Relaxed structures from a DFT study of Re on Be's site in BeO (P63mc)

They can include metastable forms and reference structures, such as a clean host or a free molecule. Learned potentials proposed many of the starting structures, and made any amorphous part.

A periodic cell (Be51O52Re, charge -3, net moment 2 μB), relaxed in HSE06:
104
Lattice="6.7271 6.991 0 -2.6908 9.3213 0 4.0363 2.3303 8.741" pbc="T T T"
Be 4.021 13.227 -0.001
Be 5.707 6.494 0.168
Be -1.636 8.799 0.154
Re 0.025 1.478 0.292
O 4.018 3.841 1.655
O 1.362 3.904 1.675
O 0.015 6.178 1.658
O 2.695 6.206 1.657
O 1.347 8.517 1.66
O 3.989 8.536 1.664
O 0.067 10.847 1.68
O 2.713 10.857 1.656
O 5.376 10.905 1.67
O 4.023 13.181 1.663
O 5.337 6.099 1.758
O -1.3 8.409 1.762
Be -1.372 10.055 2.049
Be 5.409 7.742 2.063
Be 2.682 3.065 2.183
Be 1.362 5.44 2.174
Be 4.012 5.388 2.19
Be 0.026 7.718 2.201
Be 2.69 7.755 2.181
Be 1.365 10.064 2.179
Be 4.057 10.074 2.183
Be 2.682 12.407 2.173
Be 5.378 12.437 2.179
Be 4.034 14.727 2.226
O 6.716 8.674 2.266
Be 6.726 10.204 2.294
O 2.678 3.085 3.84
O 1.352 5.452 3.827
O 2.687 7.76 3.839
O 1.366 10.064 3.821
O 4.054 10.086 3.835
O 2.687 12.409 3.827
O 5.379 12.44 3.832
O 4.009 5.403 3.854
O 0.025 7.735 3.865
O 5.324 7.723 3.918
O 8.118 7.708 3.906
O 6.717 10.215 3.946
O 4.034 14.741 3.856
Be 6.727 8.53 4.264
Be 2.696 10.834 4.348
Be 1.342 3.912 4.383
Be 4.022 3.863 4.367
Be 2.685 6.216 4.362
Be 5.375 6.207 4.369
Be 1.351 8.525 4.38
Be 4.043 8.521 4.391
Be -0.004 10.823 4.36
Be 5.367 10.898 4.416
Be 4.044 13.209 4.35
Be 6.731 13.196 4.381
Be 5.395 15.523 4.385
O 4.038 3.877 6
O 2.669 6.228 5.983
O 5.408 6.205 5.997
O 1.34 8.526 6.021
O 4.024 8.532 6.036
O 6.729 8.556 6.011
O 2.684 10.822 5.953
O 5.355 10.888 6.043
O 8.055 10.91 5.981
O 4.072 13.213 5.95
O 6.727 13.197 6.023
O 5.39 15.504 6.028
O 6.741 17.824 5.974
Be 2.741 12.384 6.439
Be 2.645 3.065 6.466
Be 4.04 5.479 6.514
Be 4.041 14.744 6.547
Be 2.687 7.769 6.578
Be 5.4 7.772 6.557
Be 8.066 7.761 6.588
Be 1.339 10.09 6.566
Be 4.021 10.089 6.617
Be 6.721 10.094 6.559
Be 5.376 12.426 6.584
Be 8.076 12.429 6.553
Be 6.723 14.752 6.57
O 2.994 12.273 7.928
O 4.029 5.751 8.045
O 9.122 9.955 7.961
O 6.726 5.407 8.184
O 7.974 7.679 8.178
O 2.653 7.804 8.216
O 5.401 7.784 8.208
O 4.103 10.031 8.201
O 6.696 10.104 8.204
O 5.438 12.426 8.217
O 8.077 12.444 8.188
O 6.723 14.744 8.213
O 8.062 17.045 8.182
Be 5.38 6.212 8.717
Be 6.752 8.532 8.709
Be 4.045 8.556 8.724
Be 5.358 10.846 8.724
Be 8.09 10.859 8.713
Be 3.992 13.182 8.729
Be 6.74 13.194 8.74
Be 9.427 13.219 8.729
Be 5.36 15.537 8.72

A periodic cell (Be51O52Re, charge -4, net moment 1 μB), relaxed in HSE06 with forces of up to 0.18 eV/Å left:
104
Lattice="6.7271 6.991 0 -2.6908 9.3213 0 4.0363 2.3303 8.741" pbc="T T T"
Be 5.408 6.24 0.022
Be 2.643 10.844 0.006
Be 5.334 10.945 0.02
Be 4.005 13.161 0.029
Be 1.408 13.255 0.028
Be 1.353 3.411 0.087
Be -0.099 10.987 0.069
O 4.041 8.517 1.642
O 1.377 3.868 1.713
O 4.077 3.896 1.691
O 0.02 6.17 1.671
O 2.707 6.21 1.659
O 5.392 6.217 1.697
O 1.347 8.505 1.656
Be -1.311 10.037 1.67
O 2.722 10.836 1.66
O 0.139 10.9 1.74
O 5.393 10.883 1.665
O 4.033 13.156 1.703
O -1.305 8.396 1.778
O 6.699 8.598 1.925
Be 2.714 3.082 2.222
Be 1.367 5.411 2.164
Be 4.058 5.45 2.19
Be 0.017 7.715 2.234
Be 2.7 7.756 2.186
Be 5.41 7.767 2.238
Be 1.362 10.055 2.2
Be 4.083 10.062 2.157
Be 2.701 12.391 2.209
Be 5.395 12.413 2.199
Be 4.055 14.739 2.216
Be 6.752 10.104 2.256
O 2.686 3.096 3.841
O 1.359 5.431 3.841
O 4.046 5.452 3.815
O 2.709 7.754 3.834
O 1.328 10.028 3.792
O 4.117 10.041 3.756
O 2.696 12.377 3.846
O 5.392 12.405 3.846
O 0.019 7.715 3.873
O 5.383 7.736 3.888
O 6.74 10.123 3.903
O 4.03 14.729 3.863
O 8.092 7.735 3.983
Be 4.021 3.882 4.319
Be 2.71 10.734 4.296
Be 1.354 3.881 4.387
Be 2.698 6.21 4.384
Be 5.399 6.202 4.404
Be 1.354 8.518 4.442
Be 4.053 8.515 4.413
Be 6.777 8.511 4.378
Be 0.001 10.82 4.366
Be 5.383 10.849 4.389
Be 4.04 13.18 4.367
Be 6.733 13.182 4.403
Be 5.402 15.54 4.388
O 2.763 10.325 5.719
O 3.928 4.009 5.864
O 2.663 6.212 6.006
O 5.431 6.203 6.033
O 1.309 8.379 6.019
O 4.1 8.414 6.045
O 9.464 8.557 6.004
O 5.356 10.841 6.028
O 8.037 10.887 6.009
O 6.694 13.146 6.042
O 4.091 13.237 5.975
O 5.415 15.523 6.049
O 6.757 8.545 6.053
Be 2.671 3.108 6.518
Be 4.013 9.997 6.535
Be 4.046 5.481 6.605
Be 5.423 7.739 6.63
Be 2.663 7.758 6.566
Be 8.132 7.772 6.564
Be 6.712 10.087 6.573
Be 5.337 12.392 6.586
Be 8.066 12.424 6.562
Be 2.673 12.921 6.605
Be 6.736 14.725 6.579
Be 4.081 14.78 6.618
Be 1.503 10.413 6.666
O 2.234 11.68 7.287
O 9.156 10 8.099
O 6.892 5.552 8.219
O 3.93 5.773 8.161
O 2.646 7.815 8.229
O 8.082 7.776 8.229
O 5.404 7.878 8.209
O 3.996 10.08 8.21
O 6.664 10.134 8.215
O 5.338 12.419 8.216
O 8.041 12.434 8.214
O 6.726 14.704 8.243
O 7.961 16.94 8.289
Re 4.442 3.715 8.586
Be 4.053 8.533 8.729
Be 6.716 8.546 8.723
Be 2.575 10.898 8.717
Be 5.301 10.871 8.736
Be 8.029 10.863 8.724

A periodic cell (Be51O52Re, charge -5), relaxed in HSE06 with forces of up to 0.21 eV/Å left:
104
Lattice="6.7271 6.991 0 -2.6908 9.3213 0 4.0363 2.3303 8.741" pbc="T T T"
Be 2.642 10.846 0.003
Be 5.342 10.953 0.029
Be 4.009 13.169 0.021
Be 1.414 13.283 0.015
Be 1.37 3.397 0.113
Be 5.634 6.391 0.08
Be -0.117 10.976 0.08
O 4.036 8.516 1.645
Be -1.329 10.026 1.617
O 1.378 3.874 1.724
O 4.08 3.897 1.688
O 0.021 6.174 1.676
O 2.708 6.213 1.656
O 5.406 6.22 1.718
O 1.35 8.501 1.659
O 2.725 10.832 1.657
O 0.152 10.891 1.739
O 5.388 10.889 1.674
O 4.035 13.164 1.699
O -1.296 8.408 1.857
O 6.669 8.599 1.956
Be 2.71 3.07 2.207
Be 1.371 5.416 2.164
Be 4.065 5.456 2.17
Be 0.014 7.722 2.25
Be 2.7 7.751 2.187
Be 1.362 10.048 2.2
Be 4.084 10.059 2.158
Be 2.705 12.391 2.195
Be 5.394 12.421 2.2
Be 4.07 14.751 2.235
Be 5.405 7.768 2.255
Be 6.749 10.098 2.259
O 2.671 3.082 3.814
O 1.36 5.429 3.843
O 4.044 5.456 3.792
O 2.709 7.747 3.839
O 1.325 10.02 3.792
O 4.118 10.035 3.756
O 2.699 12.363 3.825
O 5.391 12.405 3.848
O 0.028 7.705 3.892
O 5.372 7.729 3.907
O 6.735 10.126 3.907
O 4.019 14.718 3.881
O 8.08 7.73 4.009
Be 4.01 3.875 4.259
Be 2.706 10.726 4.292
Be 1.354 3.876 4.386
Be 2.706 6.196 4.403
Be 5.389 6.193 4.42
Be 4.047 8.508 4.424
Be 6.771 8.507 4.388
Be -0.012 10.814 4.364
Be 5.381 10.848 4.39
Be 4.032 13.173 4.375
Be 6.736 13.176 4.414
Be 5.398 15.535 4.395
Be 1.357 8.507 4.451
O 2.763 10.295 5.708
O 3.902 3.995 5.765
O 2.665 6.193 6.021
O 5.435 6.196 6.043
O 1.313 8.355 6.019
O 9.456 8.553 5.992
O 5.348 10.836 6.025
O 8.03 10.887 6.002
O 6.686 13.136 6.049
O 4.075 13.224 5.975
O 4.099 8.403 6.051
O 6.748 8.545 6.056
O 5.413 15.512 6.057
Be 2.7 3.117 6.513
Be 4.009 9.986 6.534
Be 2.668 7.731 6.572
Be 5.421 7.729 6.641
Be 8.134 7.775 6.588
Be 6.714 10.085 6.573
Be 1.493 10.414 6.643
Be 5.321 12.388 6.588
Be 8.074 12.418 6.564
Be 2.599 12.952 6.574
Be 6.733 14.72 6.582
Be 4.069 14.762 6.631
Be 4.104 5.378 6.685
O 2.191 11.7 7.214
O 9.134 10.029 8.073
O 6.901 5.548 8.228
O 3.955 5.814 8.2
O 2.647 7.818 8.235
O 8.073 7.782 8.218
O 5.403 7.907 8.211
O 3.987 10.095 8.199
O 6.659 10.146 8.213
O 5.344 12.418 8.215
O 8.044 12.444 8.22
O 6.73 14.704 8.245
O 7.98 16.923 8.243
Re 4.43 3.733 8.603
Be 2.545 10.969 8.6
Be 4.05 8.55 8.729
Be 6.737 8.547 8.711
Be 5.293 10.874 8.734
Be 8.025 10.869 8.721

A periodic cell (Be51O52Re, charge +1, net moment 2 μB), relaxed in HSE06 with forces of up to 0.20 eV/Å left:
104
Lattice="6.7271 6.991 0 -2.6908 9.3213 0 4.0363 2.3303 8.741" pbc="T T T"
Be 1.454 4.003 0.039
Be 5.31 6.059 0.043
Be 0.019 6.232 0.01
Be 2.704 6.228 0.015
Be -1.325 8.488 0.025
Be 1.318 8.544 0.013
Be 3.904 8.508 0.042
Be 0.078 10.869 0.029
Be 2.727 10.868 0.02
Be 5.378 11.011 0.039
Be 1.346 13.149 0.018
Be 4.027 13.219 0.016
O 1.363 3.897 1.672
O 4.038 3.867 1.676
O 0.004 6.219 1.659
O 2.701 6.218 1.669
O 5.368 6.196 1.673
O -1.352 8.544 1.656
O 1.338 8.545 1.66
O 4.021 8.539 1.66
O 6.697 8.56 1.74
O 0.002 10.874 1.665
O 2.706 10.872 1.661
O 5.389 10.897 1.66
O 4.032 13.208 1.667
Be 2.694 3.101 2.205
Be 4.027 5.423 2.208
Be 1.348 5.453 2.202
Be -0.001 7.769 2.199
Be 2.676 7.767 2.206
Be 5.353 7.755 2.224
Be -1.346 10.091 2.197
Be 1.352 10.091 2.194
Be 4.044 10.1 2.199
Be 6.727 10.129 2.221
Be 2.695 12.424 2.202
Be 5.387 12.448 2.205
Be 4.036 14.757 2.2
O 1.346 5.444 3.842
O 0.001 7.766 3.844
O 2.69 7.772 3.843
O 5.374 7.767 3.849
O 8.068 7.761 3.837
O 1.349 10.092 3.833
O 4.04 10.098 3.839
O 6.725 10.108 3.85
O 5.385 12.432 3.846
O 4.041 14.757 3.837
O 2.695 3.106 3.871
O 4.035 5.426 3.873
O 2.681 12.432 3.872
Be 4.029 3.882 4.346
Be 1.33 3.896 4.364
Be 2.68 6.228 4.366
Be 5.402 6.22 4.363
Be 1.342 8.543 4.374
Be 4.035 8.547 4.381
Be 6.729 8.547 4.373
Be -0.002 10.847 4.354
Be 2.689 10.86 4.368
Be 5.376 10.881 4.38
Be 4.049 13.211 4.37
Be 6.73 13.209 4.381
Be 5.385 15.528 4.374
O 2.684 6.243 6.009
O 5.422 6.24 5.996
O 1.342 8.547 6.024
O 4.043 8.544 6.03
O 9.405 8.497 5.99
O 6.74 8.552 6.024
O 2.686 10.857 6.012
O 5.369 10.879 6.027
O 8.043 10.88 6.005
O 4.057 13.206 6.013
O 6.747 13.198 6.037
O 5.388 15.514 6.023
O 4.012 3.893 6.208
Be 4.057 5.6 6.488
Be 9.276 9.999 6.474
Be 2.787 12.373 6.524
Be 8.057 7.726 6.562
Be 2.683 7.801 6.558
Be 5.405 7.797 6.563
Be 1.338 10.087 6.554
Be 4.038 10.088 6.562
Be 6.696 10.1 6.557
Be 5.408 12.428 6.564
Be 8.094 12.425 6.551
Be 6.736 14.75 6.562
Be 4.052 14.753 6.557
O 4.133 5.836 8.137
O 9.084 9.815 8.132
O 6.731 5.413 8.216
O 8.029 7.663 8.22
O 2.67 7.835 8.213
O 5.429 7.842 8.217
O 4.035 10.083 8.212
O 6.662 10.107 8.211
O 2.899 12.322 8.161
O 5.443 12.428 8.22
O 8.178 12.38 8.221
O 6.747 14.735 8.221
O 8.054 17.094 8.213
Re 3.874 3.951 8.423

A periodic cell (Be51O52Re, charge +1), relaxed in HSE06:
104
Lattice="6.7271 6.991 0 -2.6908 9.3213 0 4.0363 2.3303 8.741" pbc="T T T"
Be 1.407 3.986 0.042
Be 5.3 6.11 0.043
Be 0.012 6.212 0.013
Be 2.689 6.226 0.016
Be -1.288 8.443 0.039
Be 1.334 8.537 0.013
Be 3.913 8.544 0.039
Be 0.127 10.861 0.042
Be 2.724 10.88 0.017
Be 5.333 10.994 0.04
Be 1.334 13.172 0.019
Be 4.015 13.229 0.018
O 1.351 3.888 1.665
O 4.031 3.875 1.671
O 0.001 6.214 1.66
O 2.693 6.216 1.667
O 5.367 6.208 1.666
O -1.343 8.54 1.659
O 1.341 8.544 1.66
O 4.026 8.547 1.66
O 0.009 10.871 1.666
O 2.701 10.877 1.665
O 5.382 10.887 1.659
O 4.029 13.212 1.665
O 6.725 8.545 1.768
Be 2.691 3.103 2.207
Be 1.343 5.447 2.203
Be 4.024 5.429 2.208
Be 0.005 7.764 2.205
Be 2.681 7.768 2.204
Be 5.366 7.764 2.218
Be -1.338 10.089 2.219
Be 1.356 10.09 2.201
Be 4.041 10.101 2.203
Be 6.725 10.111 2.221
Be 2.69 12.428 2.201
Be 5.383 12.44 2.202
Be 4.034 14.761 2.199
O 1.342 5.443 3.839
O 0 7.766 3.846
O 2.687 7.771 3.843
O 1.348 10.093 3.837
O 4.039 10.096 3.841
O 5.384 12.431 3.84
O 4.04 14.761 3.836
O 2.694 3.107 3.865
O 4.033 5.428 3.867
O 5.373 7.765 3.852
O 8.076 7.76 3.853
O 6.725 10.108 3.854
O 2.683 12.431 3.864
Be 1.332 3.897 4.368
Be 4.034 3.882 4.365
Be 2.677 6.225 4.366
Be 5.394 6.219 4.366
Be 1.341 8.545 4.377
Be 4.034 8.543 4.379
Be 6.726 8.547 4.375
Be 0 10.856 4.366
Be 2.691 10.858 4.362
Be 5.377 10.88 4.378
Be 4.049 13.212 4.361
Be 6.727 13.209 4.378
Be 5.383 15.53 4.381
O 2.674 6.24 6.006
O 5.405 6.23 6.005
O 4.038 8.537 6.028
O 9.405 8.517 6.005
O 1.336 8.554 6.029
O 6.731 8.552 6.026
O 2.693 10.847 6.003
O 5.37 10.879 6.028
O 8.045 10.889 6.007
O 4.064 13.209 6.002
O 6.739 13.208 6.029
O 5.377 15.523 6.032
O 4.035 3.883 6.157
Be 4.038 5.561 6.49
Be 9.307 10.036 6.49
Be 2.798 12.366 6.488
Be 8.055 7.742 6.557
Be 2.676 7.796 6.557
Be 5.395 7.785 6.557
Be 1.337 10.1 6.552
Be 4.043 10.079 6.556
Be 6.703 10.101 6.556
Be 5.41 12.43 6.557
Be 8.077 12.435 6.553
Be 4.038 14.751 6.553
Be 6.727 14.758 6.562
O 4.04 5.769 8.136
O 9.125 9.93 8.136
O 2.978 12.265 8.135
O 6.701 5.404 8.221
O 8.032 7.703 8.218
O 2.658 7.832 8.215
O 5.409 7.807 8.215
O 4.054 10.057 8.211
O 6.676 10.099 8.212
O 5.453 12.427 8.217
O 8.117 12.419 8.221
O 6.727 14.758 8.22
O 8.056 17.129 8.221
Re 4.031 3.882 8.429

A periodic cell (Be51O52Re, charge -2, net moment 1 μB), relaxed in HSE06 with forces of up to 0.26 eV/Å left:
104
Lattice="6.7271 6.991 0 -2.6908 9.3213 0 4.0363 2.3303 8.741" pbc="T T T"
Be 5.642 6.426 0.131
Be -1.565 8.734 0.118
Re 0.02 1.452 0.432
O 4.013 3.836 1.648
O 2.705 10.852 1.647
O 1.352 3.895 1.662
O 0.016 6.175 1.654
O 2.692 6.203 1.652
O 1.35 8.515 1.653
O 4.004 8.525 1.656
O 0.034 10.834 1.653
O 5.373 10.903 1.666
O 4.021 13.182 1.655
O 5.331 6.101 1.757
O -1.293 8.4 1.763
Be 2.676 3.063 2.172
Be 1.361 5.436 2.171
Be 4.003 5.378 2.19
Be 0.035 7.704 2.205
Be 5.333 7.691 2.205
Be 2.686 7.753 2.177
Be -1.31 9.985 2.181
Be 1.362 10.065 2.168
Be 4.051 10.076 2.179
Be 2.68 12.405 2.167
Be 5.373 12.438 2.177
Be 4.032 14.719 2.225
O 6.71 8.68 2.294
Be 6.716 10.237 2.315
O 2.674 3.08 3.826
O 1.352 5.447 3.824
O 4.008 5.404 3.844
O 2.686 7.762 3.833
O 1.361 10.068 3.812
O 4.051 10.084 3.831
O 2.688 12.408 3.817
O 5.377 12.439 3.83
O 0.026 7.732 3.864
O 5.316 7.717 3.903
O 8.124 7.7 3.887
O 4.033 14.742 3.858
O 6.717 10.216 3.954
Be 4.023 3.863 4.35
Be 6.728 8.541 4.286
Be 2.694 10.841 4.343
Be 1.349 3.914 4.386
Be 2.684 6.215 4.36
Be 5.368 6.19 4.377
Be 1.351 8.526 4.376
Be 4.027 8.529 4.395
Be 0.008 10.832 4.36
Be 5.36 10.902 4.417
Be 4.04 13.204 4.351
Be 6.732 13.191 4.379
Be 5.398 15.506 4.393
O 4.039 3.885 5.972
O 2.67 6.229 5.983
O 5.405 6.211 5.996
O 1.342 8.532 6.016
O 4.027 8.54 6.035
O 6.733 8.551 6.002
O 2.683 10.833 5.955
O 5.355 10.885 6.044
O 8.064 10.904 5.988
O 4.066 13.211 5.959
O 6.728 13.196 6.021
O 5.391 15.513 6.03
O 6.739 17.834 5.973
Be 2.674 3.086 6.449
Be 2.718 12.402 6.433
Be 4.038 5.471 6.514
Be 6.725 10.096 6.545
Be 4.039 14.748 6.543
Be 2.687 7.769 6.569
Be 5.397 7.773 6.551
Be 8.077 7.767 6.58
Be 1.342 10.091 6.553
Be 4.015 10.098 6.605
Be 5.378 12.428 6.568
Be 8.08 12.431 6.551
Be 6.727 14.752 6.565
O 2.893 12.332 7.95
O 9.242 10.018 7.973
O 4.031 5.71 8.055
O 6.725 5.423 8.184
O 8.029 7.724 8.193
O 2.662 7.803 8.209
O 5.405 7.798 8.199
O 4.065 10.069 8.212
O 6.718 10.104 8.194
O 5.416 12.427 8.206
O 8.078 12.44 8.191
O 6.724 14.747 8.208
O 8.068 17.053 8.178
Be 5.373 6.231 8.701
Be 6.759 8.539 8.716
Be 4.039 8.564 8.726
Be 5.363 10.85 8.724
Be 8.098 10.863 8.697
Be 4.013 13.184 8.694
Be 6.736 13.196 8.734
Be 9.432 13.225 8.717
Be 5.37 15.547 8.72
Be 8.06 15.551 8.735

A periodic cell (Be51O52Re, net moment 3 μB), relaxed in HSE06 with forces of up to 0.18 eV/Å left:
104
Lattice="6.7271 6.991 0 -2.6908 9.3213 0 4.0363 2.3303 8.741" pbc="T T T"
Be 1.388 3.964 0.018
Be 5.317 6.141 0.018
Be 0.009 6.203 0.005
Be 2.695 6.234 0.011
Be -1.308 8.488 0.014
Be 1.317 8.544 0.007
Be 3.919 8.557 0.017
Be 0.121 10.87 0.023
Be 2.732 10.888 0.014
Be 5.364 10.96 0.014
Be 1.336 13.177 0.013
Be 4.016 13.228 0.013
O 1.355 3.888 1.669
O 4.033 3.874 1.674
O 0.002 6.209 1.66
O 2.696 6.218 1.671
O 5.362 6.203 1.671
O -1.341 8.533 1.661
O 1.337 8.547 1.662
O 4.02 8.549 1.663
O 0.013 10.875 1.671
O 2.702 10.882 1.671
O 5.381 10.886 1.661
O 4.026 13.211 1.669
O 6.723 8.535 1.786
Be 2.692 3.103 2.204
Be 1.345 5.442 2.194
Be 4.026 5.426 2.208
Be 0.001 7.762 2.195
Be 2.682 7.77 2.198
Be 5.36 7.757 2.218
Be -1.337 10.082 2.207
Be 1.355 10.094 2.196
Be 4.043 10.1 2.195
Be 6.723 10.108 2.201
Be 2.689 12.431 2.205
Be 5.382 12.435 2.193
Be 4.033 14.763 2.19
O 1.343 5.442 3.836
O 0.001 7.766 3.842
O 2.688 7.77 3.842
O 1.349 10.093 3.838
O 4.041 10.095 3.841
O 6.723 10.106 3.85
O 5.384 12.43 3.837
O 4.039 14.763 3.834
O 2.696 3.109 3.874
O 4.033 5.422 3.875
O 5.37 7.764 3.855
O 8.078 7.76 3.851
O 2.683 12.431 3.872
Be 1.328 3.895 4.367
Be 4.035 3.879 4.395
Be 2.679 6.222 4.37
Be 5.392 6.217 4.375
Be 1.342 8.543 4.376
Be 4.033 8.541 4.383
Be 6.728 8.547 4.375
Be 0 10.857 4.369
Be 2.693 10.858 4.368
Be 5.378 10.879 4.378
Be 4.051 13.214 4.364
Be 6.728 13.208 4.373
Be 5.384 15.531 4.377
O 2.671 6.239 6.002
O 5.41 6.23 6.004
O 4.038 8.535 6.029
O 9.404 8.515 6.001
O 1.336 8.551 6.02
O 6.733 8.554 6.027
O 2.693 10.842 6.003
O 5.367 10.88 6.027
O 8.039 10.892 5.998
O 4.07 13.213 5.995
O 6.737 13.212 6.019
O 5.382 15.525 6.021
O 4.038 3.88 6.194
Be 9.288 10.028 6.518
Be 2.817 12.352 6.532
Be 4.035 5.577 6.55
Be 8.057 7.741 6.566
Be 2.674 7.792 6.569
Be 5.397 7.783 6.57
Be 1.336 10.099 6.559
Be 4.041 10.075 6.57
Be 6.698 10.105 6.566
Be 5.412 12.434 6.566
Be 8.076 12.438 6.556
Be 4.043 14.753 6.556
Be 6.728 14.76 6.563
O 4.052 5.868 8.123
O 9.008 9.896 8.12
O 3.102 12.238 8.118
O 6.73 5.42 8.208
O 8.032 7.692 8.217
O 2.644 7.838 8.215
O 5.428 7.824 8.216
O 4.05 10.038 8.213
O 6.645 10.112 8.214
O 5.483 12.437 8.217
O 8.094 12.44 8.205
O 6.728 14.761 8.217
O 8.052 17.095 8.205
Re 4.011 3.82 8.461

A periodic cell (Be51O52Re, net moment 1 μB), relaxed in HSE06 with forces of up to 0.28 eV/Å left:
104
Lattice="6.7271 6.991 0 -2.6908 9.3213 0 4.0363 2.3303 8.741" pbc="T T T"
Be 1.419 3.97 0.029
Be 5.29 6.099 0.041
Be 0.015 6.219 0.008
Be 2.693 6.23 0.012
Be -1.306 8.51 0.019
Be 3.895 8.526 0.038
Be 1.311 8.551 0.012
Be 0.103 10.88 0.029
Be 2.738 10.878 0.016
Be 5.393 10.966 0.023
Be 1.341 13.161 0.017
Be 4.03 13.227 0.015
O 1.363 3.891 1.67
O 4.038 3.871 1.674
O 0.005 6.216 1.661
O 2.697 6.218 1.67
O 5.363 6.196 1.672
O -1.345 8.542 1.657
O 1.335 8.549 1.665
O 4.014 8.546 1.665
O 0.012 10.879 1.67
O 2.705 10.88 1.667
O 5.387 10.889 1.659
O 4.035 13.21 1.665
O 6.709 8.54 1.773
Be 2.694 3.103 2.209
Be 1.348 5.443 2.198
Be 4.027 5.424 2.214
Be -0.001 7.77 2.199
Be 2.678 7.769 2.206
Be 5.371 7.765 2.203
Be -1.351 10.099 2.194
Be 1.352 10.098 2.198
Be 4.045 10.101 2.195
Be 6.73 10.099 2.197
Be 2.694 12.43 2.207
Be 5.389 12.438 2.198
Be 4.035 14.762 2.192
O 1.346 5.444 3.84
O 0.003 7.768 3.845
O 2.688 7.77 3.847
O 8.073 7.761 3.845
O 1.351 10.095 3.838
O 4.042 10.097 3.841
O 6.724 10.105 3.848
O 5.388 12.432 3.841
O 4.041 14.763 3.832
O 2.693 3.106 3.865
O 4.033 5.426 3.867
O 5.37 7.764 3.853
O 2.687 12.431 3.864
Be 1.332 3.892 4.367
Be 4.03 3.878 4.399
Be 2.684 6.221 4.375
Be 5.393 6.218 4.37
Be 1.345 8.546 4.38
Be 4.037 8.543 4.381
Be 6.726 8.545 4.373
Be -0.002 10.857 4.365
Be 2.694 10.865 4.37
Be 5.381 10.879 4.377
Be 4.049 13.214 4.366
Be 6.732 13.209 4.379
Be 5.385 15.534 4.376
O 2.685 6.237 6.012
O 5.417 6.231 6.002
O 4.041 8.542 6.03
O 9.405 8.508 5.997
O 1.344 8.553 6.028
O 6.735 8.553 6.03
O 2.693 10.856 6.009
O 5.367 10.883 6.025
O 8.038 10.889 6
O 4.069 13.215 5.999
O 6.745 13.208 6.029
O 5.388 15.521 6.022
O 4.032 3.883 6.111
Be 4.055 5.549 6.538
Be 9.285 10.019 6.53
Be 2.787 12.387 6.535
Be 8.06 7.737 6.564
Be 2.685 7.79 6.565
Be 5.398 7.783 6.566
Be 1.339 10.108 6.559
Be 4.037 10.088 6.564
Be 6.697 10.105 6.563
Be 5.409 12.434 6.565
Be 8.091 12.427 6.559
Be 4.047 14.753 6.558
Be 6.735 14.758 6.563
O 4.108 5.818 8.139
O 8.973 9.832 8.125
O 3.023 12.304 8.141
O 6.738 5.42 8.213
O 8.022 7.668 8.219
O 2.666 7.829 8.216
O 5.422 7.828 8.217
O 4.037 10.067 8.213
O 6.63 10.111 8.214
O 5.467 12.438 8.22
O 8.128 12.414 8.219
O 6.744 14.754 8.219
O 8.054 17.114 8.216
Re 3.91 3.842 8.376

A periodic cell (Be51O52Re, charge +2, net moment 3 μB), relaxed in HSE06 with forces of up to 0.66 eV/Å left:
104
Lattice="6.7271 6.991 0 -2.6908 9.3213 0 4.0363 2.3303 8.741" pbc="T T T"
Be 1.458 3.993 0.036
Be 5.298 6.055 0.042
Be 0.018 6.223 0.004
Be 2.686 6.23 0.004
Be -1.304 8.457 0.031
Be 1.317 8.547 0.008
Be 3.862 8.548 0.043
Be 0.137 10.9 0.036
Be 2.728 10.881 0.006
Be 5.356 10.993 0.032
Be 1.353 13.166 0.009
Be 4.035 13.219 0.004
O -1.347 8.546 1.649
O 5.39 10.886 1.649
O 1.36 3.892 1.664
O 4.039 3.873 1.679
O 0.006 6.218 1.651
O 2.696 6.221 1.656
O 5.368 6.202 1.661
O 1.338 8.549 1.654
O 4.023 8.544 1.655
O 6.7 8.539 1.699
O 0.009 10.875 1.662
O 2.708 10.874 1.65
O 4.04 13.212 1.65
Be 2.684 3.097 2.185
Be 4.02 5.441 2.182
Be 1.348 5.457 2.195
Be 5.325 7.74 2.237
Be 0.008 7.764 2.198
Be 2.67 7.769 2.203
Be -1.307 10.072 2.218
Be 1.363 10.09 2.194
Be 4.041 10.103 2.2
Be 6.729 10.152 2.221
Be 2.714 12.419 2.17
Be 5.391 12.448 2.196
Be 4.039 14.754 2.196
O 1.346 5.444 3.834
O 0.002 7.768 3.837
O 2.69 7.768 3.839
O 5.373 7.763 3.844
O 8.072 7.763 3.832
O 1.351 10.095 3.832
O 4.038 10.098 3.834
O 6.724 10.102 3.834
O 2.689 12.431 3.849
O 5.385 12.432 3.833
O 4.04 14.76 3.829
O 2.692 3.105 3.855
O 4.035 5.427 3.855
Be 4.035 3.878 4.118
Be 1.324 3.902 4.356
Be 2.675 6.227 4.363
Be 5.404 6.217 4.364
Be 1.343 8.542 4.371
Be 4.03 8.547 4.378
Be 6.726 8.546 4.371
Be 0.003 10.845 4.354
Be 2.692 10.856 4.359
Be 5.373 10.882 4.372
Be 4.057 13.216 4.356
Be 6.729 13.211 4.371
Be 5.387 15.527 4.371
O 2.691 6.231 6.011
O 5.408 6.225 6
O 4.04 8.544 6.023
O 9.401 8.508 5.993
O 1.345 8.552 6.022
O 6.733 8.55 6.018
O 2.687 10.868 6.01
O 5.366 10.882 6.017
O 8.038 10.883 5.996
O 4.054 13.211 6.002
O 6.744 13.207 6.024
O 5.385 15.519 6.017
O 3.995 3.871 6.383
Be 4.054 5.577 6.49
Be 8.05 7.729 6.55
Be 2.685 7.797 6.548
Be 9.262 10.005 6.451
Be 1.339 10.091 6.54
Be 4.041 10.086 6.548
Be 6.686 10.1 6.545
Be 2.801 12.376 6.487
Be 5.413 12.43 6.55
Be 8.079 12.434 6.538
Be 4.055 14.758 6.548
Be 5.396 7.792 6.551
Be 6.736 14.757 6.553
O 6.741 5.424 8.214
O 4.131 5.727 8.172
O 8.028 7.686 8.212
O 2.68 7.816 8.205
O 5.412 7.816 8.206
O 9.062 9.869 8.152
O 4.035 10.084 8.203
O 6.652 10.106 8.201
O 2.935 12.367 8.176
O 5.448 12.434 8.209
O 8.143 12.403 8.211
O 6.747 14.754 8.215
O 8.06 17.123 8.209
Re 3.912 3.864 8.466
